Experiment gives PbHfO3 (Pbam) a static permittivity of 390 (300 K, at 100 kHz).
Task: estimate the r²SCAN result for lead hafnate in R3c.
Answer: static k value 65

Task: estimate the MACE-MPA-0+D3(BJ) (machine-learned potential) result for monoclinic zinc tungstate (-2% uniaxial strain parallel to [010]).
Answer: lowest optical-branch frequency at the BZ center (negative for an imaginary mode) 98.54 cm^-1

Task: estimate the r2SCAN+D3(BJ) result for ordered GaSe0.5S0.5 in P3m1.
Answer: volume per atom 23 Å³ per atom

Q: What does PBEsol give for ZrCr2SiC4 in P3m1 (in the TiCr2SiC4 lattice) (remark: without LO-TO splitting)?
A: The ω_max(Γ) is 763 cm^-1.

Measurements on unstrained ZnSnP2 (chalcopyrite, I-42d) find a band gap of 1.6 eV (direct, approximate value).
Q: What does HSE06 give for chalcopyrite-type zinc tin phosphide (-0.8% uniaxial strain parallel to [001])?
A: The calculated smallest direct gap is 1.667 eV, the total energy per atom referenced to zero strain is 0.349 meV atom⁻¹ and the uniaxial stress σ (positive in tension) is -0.614 GPa.

Q: What does r2SCAN+SOC give for MgPd2Cd3 in P6/mmm (on the lattice of MgPd2Zn3)?
A: The calculated band gap Eg is 0.0 eV.

Task: estimate the r²SCAN result for SrMg2Zn2Ga2 in R-3m.
Answer: a 4.390 Å, unit-cell edge length c 26.70 Å, volumetric mass density 4.545 g/cm^3 and average nearest-neighbor distance 2.748 Å

Q: What does TPSS give for V2WMoSi4 in Pmm2?
A: The volume per atom is 14 Å³ per atom.

Q: What does HSE06 give for Co2CuAl in I4/mmm (remark: doubtful: the cell isn't fully relaxed)?
A: The E_f is -0.2 eV/atom.

Task: estimate the PBEsol result for In2AlP2As in I-4m2.
Answer: E_f -0.3 eV/atom

Q: What does rMS-RPBEl give for SnMoTe4 in P-6m2 (remark: doubtful: it includes the strain energy of another functional's geometry)?
A: The E_f is -0.1 eV/atom.

Task: estimate the r²SCAN result for TaW2MoP4 in C2.
Answer: a 7.216 Å, lattice parameter b 5.634 Å, unit-cell edge length c 6.510 Å, volumetric mass density 10.81 g/cm^3, average nearest-neighbor distance 2.460 Å and conventional unit cell angle β 116.9 degrees

Task: estimate the LDA result for AlGaPSb in Cc (remark: doubtful: it includes the strain energy of another functional's geometry).
Answer: formation energy referenced to the I-42d phases of Al2PSb and Ga2PSb 3.986 meV atom⁻¹

Task: estimate the B1WC result for Pb6S5Te in C2/m.
Answer: volume per atom 27 Å³ per atom

Q: What does PBEsol give for ZrZnGa2 in P4/mmm?
A: The elastic stiffness constant C13 is 67.17 GPa, the elastic stiffness constant C33 is 219.0 GPa, the elastic stiffness constant C44 is 70.45 GPa, the Drude plasma energy ħω_p averaged over directions is 5.982 eV, the Drude plasma frequency for light polarized in the basal plane is 5.899 eV and the bare c-axis plasma frequency ωp,c is 6.146 eV.

Measurements on AgAlS2 (chalcopyrite, I-42d) find a band gap of 3.13 eV.
Q: What does HSE06 give for AgAlS2 in P63/mmc?
A: The calculated smallest direct gap is 2.890 eV.

Q: What does r2SCAN+rVV10 give for Al4BSb5 in Imm2?
A: The volume per atom is 27 Å³ per atom.

Task: estimate the PBEsol result for Na3AgCl3Br in Pm-3m.
Answer: effective mass of electrons 0.33 m₀

Task: estimate the r²SCAN result for MgGa2HfO6 in R3 (-1.2% uniaxial strain parallel to [11-20]).
Answer: calculated smallest direct gap 4.438 eV

Q: What does MACE-MPA-0 (machine-learned potential) give for BSi2As in I-42d?
A: The elastic stiffness constant C44 is 61.07 GPa, the polycrystalline Poisson's ratio ν (Hill average) is 0.267, the Vickers hardness HV from an empirical formula is 6.560 GPa, the polycrystalline P-wave velocity is 6.117 km s⁻¹, the shear sound speed (polycrystalline) is 3.449 km s⁻¹ and the elastic Debye temperature θD is 452.1 K.

Q: What does PBEsol give for AgIn3P2Se2 in P-4m2?
A: The G_VRH is 20.84 GPa, the Young's modulus E in the Hill approximation is 56.00 GPa, the elastic stiffness constant C11 is 94.51 GPa, the elastic stiffness constant C12 is 33.82 GPa, the elastic stiffness constant C13 is 50.27 GPa and the elastic stiffness constant C33 is 78.80 GPa.

Task: estimate the PET-OMat-S (machine-learned potential) result for Ni5Pt3Al2 in Pm.
Answer: volume per atom 13 Å³ per atom

Q: What does AK13 give for Ga3AlPAs3 in R3m ((11-20) in-plane biaxial strain of +2.4%)?
A: The calculated smallest direct gap is 1.395 eV.

Q: What does PBEsol give for Ca2Y2AgAuSe2Te4 in Amm2?
A: The shear sound speed (polycrystalline) is 1.940 km s⁻¹ and the elastic Debye temperature θD is 217.0 K.

Task: estimate the PBEsol result for LiAg3TiSe3S in R3m.
Answer: shear sound speed (polycrystalline) 1.641 km s⁻¹ and elastic Debye temperature θD 190.6 K

Task: estimate the HSEsol result for VCo3Zn2 in P4/mmm.
Answer: calculated band gap Eg 0.0 eV

Q: What does r²SCAN give for NiAu3 in P4/mmm?
A: The E_f is 0.1 eV/atom.

Task: estimate the MACE-MPA-0+D3(BJ) (machine-learned potential) result for CsTiO6I in P312 ((0001) in-plane biaxial strain of -2%).
Answer: volume per atom 17 Å³ per atom

Experiment gives BiSbO4 (C2/c) a highest zone-centre phonon of 783 cm⁻¹ (powder, Raman).
Q: What does HSE06 give for bismuth antimonate in I4_1/a (remark: without LO-TO splitting)?
A: The ω_max(Γ) is 736 cm^-1.

Q: What does r²SCAN give for arsenopyrite-type FeAsTe (-1% uniaxial strain parallel to [010]) (remark: without LO-TO splitting)?
A: The ω_max(Γ) is 328 cm^-1.

Q: What does LDA give for Pt2AuIn in P4/mmm?
A: The E_f is -0.3 eV/atom.

Task: estimate the PET-OMat-S (machine-learned potential) result for Ba2Ga4TeSe7 in Pm.
Answer: K0 24 GPa